First-principles data

| Compound | Symmetry | System | Theory | Remark | Result | experiment |
|---|---|---|---|---|---|---|
| Zn$_{8}$Cd$_{7}$HgTe$_{12}$Se$_{4}$ | P1 | - | HSEsol | - | mean atomic volume 29.2 Å3/atom | - |
| Mo$_{2}$Tm$_{2}$C$_{3}$ | C2/m | - | r2SCAN | - | bulk modulus K 174 GPa | - |
| La2Ni3Rh | R-3m | - | r2SCAN | - | ΔH$_{f}$ -0.41 eV per atom | - |
| Al$_{11}$NiTi$_{4}$ | P4mm | - | r2SCAN | - | bulk modulus K 119 GPa | - |
| OsMg$_{2}$Sc$_{3}$ | P$\bar{3}$m1 | - | r2SCAN | - | crystallographic density D$_{x}$ 5.23 g cm⁻³; cohesive energy 4.11 eV per atom; N(E$_{F}$) 0.557 per eV per atom | - |
| Hf$_{2}$SiAs$_{3}$ | P$\bar{4}$m2 | - | r2SCAN | - | crystallographic density D$_{x}$ 9.33 g cm⁻³; energy relative to competing phases 11 meV/atom; N(E$_{F}$) 0.27 per eV per atom | - |
| Al$_{4}$Co$_{2}$Mn (0001) surface | R$\bar{3}$m | - | r2SCAN | - | C adsorption energy (r2SCAN) 2.67 eV; *CH$_{3}$ adsorption energy ΔE from r2SCAN 0.00 eV; r²SCAN adsorption energy difference ΔE_C − ΔE_CH$_{3}$ 2.67 eV | - |
| Cu16SnSi7Se16S8 | Pm | - | r2SCANh | - | magnetic moment 0.00 Bohr magnetons per atom | - |
| Ge3N4 | P31c | Al on Ge's site | the study of a defect in DD-RSH-CAM (with r2SCAN's lattice and size correction) | - | E$_{C}$ − E$_{D}$ (DD-RSH-CAM) 3.89 eV; defect acceptor level above the VBM (DD-RSH-CAM) 1.36 eV; deepest defect level from the nearest band edge (DD-RSH-CAM) 1.36 eV | - |
| chalcopyrite zinc silicon arsenide | I$\bar{4}$2d | - | G0W0 with spin-orbit coupling | - | computed VBM–CBM gap 1.85 eV | band gap 1.74 eV |
| zircon-type yttrium arsenate (100) surface | I4$_{1}$/amd | - | r2SCAN | - | semilocal electron affinity χ = E$_{vac}$ − E$_{C}$ 3.32 eV; semi-local DFT ionization potential (IP) 8.19 eV | - |
| Tl$_{3}$AgBa | I4mm | - | r2SCAN | - | magnetic moment 0.00 Bohr magnetons per atom | - |
| Fe$_{5}$YB$_{2}$ | Immm | - | r2SCAN | - | maximum magnetic moment on an individual atom 2.36 μB; μ_0M_s 1.31 T; magnitude of the spin polarization at the Fermi level 6 %; energetic preference for ferromagnetism over the lowest-lying alternative ordering 131 meV per magnetic atom | - |
| In$_{3}$Pd$_{4}$ | R$\bar{3}$ | carbon interstitial (C$_{i}$) | r2SCAN | - | single-atom carbon binding energy in the host -3.22 eV; ΔV$_{rel}$(C_i) 10.4 Å³; M$_{tot}$(host cell + one C atom) − M$_{tot}$(host cell) 0.00 μB | - |
| KSi$_{3}$As$_{3}$ | Pbam | - | r2SCAN | - | ΔH$_{f}$ -0.33 eV per atom | - |
| Mo$_{2}$Zr$_{2}$C$_{3}$ | C2/m | dilute Rh impurity | r2SCAN | - | Rh solution enthalpy 0.61 eV; E$_{sol}$(Rh) at the solubility limit 1.09 eV; Rh-induced volume change per dopant atom -1.0 Å³ | - |
| Mo$_{3}$Nb$_{8}$RhO$_{32}$ | P1 | - | r2SCAN | the magnetic order is undecided | maximum magnetic moment on an individual atom 0.87 μB; μ_0M_s 0.06 T; energetic preference for ferromagnetism over the lowest-lying alternative ordering 0.0 meV per magnetic atom | - |
| HfPtTe$_{4}$ | Pmn2$_{1}$ | - | r2SCAN+D4 | - | mean atomic volume 29.8 Å3/atom | - |
| LiNiSbO4 | Imma | - | r2SCAN+U | - | crystallographic density D$_{x}$ 5.33 g cm⁻³; energy relative to competing phases 6 meV/atom | - |
| SnPb$_{6}$O$_{8}$ | F$\bar{4}$3m | - | r2SCAN | - | mean atomic volume 23.1 Å3/atom | - |
| lead(II,IV) oxide | Pbam | - | HSE06 | - | mean atomic volume 17.5 Å3/atom | Pb3O4 (P42/mbc): volume 18.20 Å³/atom (293 K, diffraction) |
| Fe3SnSi | R-3m | - | r2SCAN | - | ΔH$_{f}$ -0.05 eV per atom | - |
| MgZrGa2 | P4/mmm | - | r2SCAN | −0.34 eV on another face | H adsorption energy (r2SCAN) -0.54 eV | - |
| WTa$_{14}$Ti | Cmmm | - | PBEsol | - | crystallographic density D$_{x}$ 16.46 g cm⁻³; energy relative to competing phases 13 meV/atom; N(E$_{F}$) 1.31 per eV per atom | - |
| Mn$_{12}$Lu$_{2}$P$_{7}$ | P$\bar{6}$ | - | r2SCAN | - | ΔH$_{f}$ -0.75 eV per atom | - |
| double perovskite barium magnesium tungstate | - | - | r2SCAN+rVV10 | - | stabilisation energy of the self-trapped hole relative to the delocalised hole 0.433 eV; position of the hole polaron level relative to the valence band edge 1.55 eV | - |
| InSc | P4/mmm | - | r2SCAN+rVV10 | - | magnetic moment 0.00 Bohr magnetons per atom | - |
| Sn$_{3}$Ti$_{2}$ | Cmce | - | r2SCAN | - | bulk modulus K 95 GPa | - |
| CsCl-type CaPd | Pm-3m | - | r2SCAN with the RPA's correction | - | average E$_{f}$ of a set of vacancies after RPA correction 1.40 eV | - |
| HgCu$_{2}$SiTe$_{3}$Se | Cm | - | r2SCAN | - | shear modulus of elasticity 24 GPa; tensile modulus 63 GPa | - |
| Cd3SiO5 | P4/nmm | (001) surface | r2SCAN+rVV10 | - | surface energy 1.41 J/m2 | - |
| Ge$_{2}$AsTe$_{4}$ | C2/m | - | r2SCAN+rVV10 | - | computed VBM–CBM gap 0.00 eV | - |